Simulation summary

monoclinic PtPdNi₂Si₄ (space group Pm), under biaxial strain of -1% in the (010) plane by PBEsol → V/N 13.2 Å³/atom
Ca3P2 (space group P-3m1) by PET-OMat-S (machine-learned potential) → V/N 26.7 Å³/atom
L10 FePt (space group P4/mmm) by SCAN → V/N 13.5 Å³/atom [measured: volume 13.70 Å³/atom (diffraction)]
monoclinic ordered PdGe₀.₅Si₀.₅ (space group P2₁/m), applied [001]–[100] shear of +3% by r²SCAN → electronic density of states near the Fermi level (within about 0.2 eV) 0.278 states/eV per atom, strain energy per atom 4.015 meV per atom, shear stress component 2.791 GPa